First-principles data

## Zr8Fe3Ni (space group P422)
WC results
density of states within about 0.4 eV of the Fermi level: 1.112 states/eV per atom

## TaAl2 (space group P4/mmm)
DFT-r2SCAN results
volume: 21.1 Å³/atom

## Ba4MgSe5 (space group R-3m)
PET-OMAD-S (machine-learned potential) results
shear modulus (Hill average): 18.79 GPa
Young's modulus (Hill average): 49.05 GPa
elastic constant C11: 59.86 GPa
elastic constant C12: 31.74 GPa
elastic constant C13: 32.28 GPa
elastic constant C33: 64.90 GPa

## CaSnI4 (space group C2/m)
rVV10 results
bulk modulus: 17 GPa

## FrCs3At4 (space group Im-3m)
r²SCAN+D3(BJ)-ATM results
mean electron mass: 0.23 m_e

## Al2 As1 In3 N4 (space group R3m), (10-10) plane strained biaxially by -3%
WC results
density of states within about 0.2 eV of the Fermi level: 0.056 states/eV per atom

## F1 O1 Pr1 (space group P4/nmm)
DFT-PBEsol results
remark: without LO-TO splitting
top optical phonon: 444 cm-1

## Ca3 La3 Pd1 Pt2 Rh3 (space group C2)
PET-OMat-S (machine-learned potential) results
shear modulus (Hill average): 24.85 GPa
Young's modulus (Hill average): 66.09 GPa
highest zone-centre vibration of the computed cell: 186.8 cm⁻¹
energy of mixing from CaLaRhPt and CaLaRhPd in the Amm2 structure: -1.450 meV/atom
Poisson's ratio (Hill average): 0.330
longitudinal speed of sound in a polycrystal: 3.538 km/s

## Cd2 Mg2 Te5 Zn1 (space group R3m), under +3.38% shear between [0001] and [1-100]
DFT-r2SCAN results
remark: without LO-TO splitting
top optical phonon: 279 cm-1

## P2 Si2 Ta1 V1 (space group P4mm)
vdW-DF3-opt1 results
energy of formation: -0.59 eV/atom

## B2 C2 Y1 (space group I4/mcm)
PET-OMAD-S (machine-learned potential) results
volume: 10.0 Å³/atom

## Hg2 V1 (space group I4/mmm)
HSEsol results
net moment: 0.00 μB/atom

## hexagonal YSi2, +3.6% [1-100] uniaxial strain, lateral dimensions fixed
SCAN+rVV10 results
density of states within about 0.2 eV of the Fermi level: 0.549 states/eV per atom
mean Fermi velocity: 7.230 10⁵ m/s
uniaxial stress, positive in tension: 2.833 GPa

## Ir2 Si1 (space group P-62m)
DFT-PBEsol results
density of states within about 0.2 eV of the Fermi level: 0.855 states/eV per atom

## AcLuSe3 (space group Cmcm)
HISS results
volume: 27.9 Å³/atom

## Ga5 In1 P6 (space group P3m1)
DFT-PBEsol results
remark: doubtful
static permittivity: 12.6

## Ir1 V1 (space group P4/mmm), using the VNi cell parameters
DFT-PBEsol results
remark: without LO-TO splitting
top optical phonon: 359 cm-1

## Cl6 Na2 Ti1 (space group P-3m1)
DFT (LDA) results
volume: 22.0 Å³/atom

## Au1 Nb2 Ta3 (space group P4/mmm)
AM05 results
density of states within about 0.2 eV of the Fermi level: 0.908 states/eV per atom

## TaNbAl6 (space group P4/mmm)
HISS results
calculated band gap: 0.00 eV

## B2 Rh1 Ru2 Y1 (space group Cmmm)
DFT-HSE06 results
density of states within about 0.2 eV of the Fermi level: 0.315 states/eV per atom

## Cd2OSe (space group P3m1), at 1 GPa
DFT (LDA) results
remark: without LO-TO splitting
top optical phonon: 421 cm-1

## Ge1 Te2 Zn1 (space group P3m1)
rev-vdW-DF2 results
bulk modulus: 42 GPa

## B1 N1 (space group Fmm2), under +5.4% shear between [001] and [010]
DD-PBE0 results
calculated smallest direct gap: 6.770 eV
measured: B1 N1 (hexagonal (layered), P63/mmc): smallest direct gap 6.42 eV (film, 300 K, photocurrent excitation spectroscopy)